Simulation summary

Compound & Space group & Method & Bulk modulus K [GPa] & expt. \\
\hline
CsCl-type YAg & - & r2SCAN meta-GGA & 73 & bulk modulus 70.1 GPa (single crystal, from measured single-crystal elastic constants) \\
Sr5Cu2N4 & P4/ncc & r2SCAN meta-GGA & 57 & - \\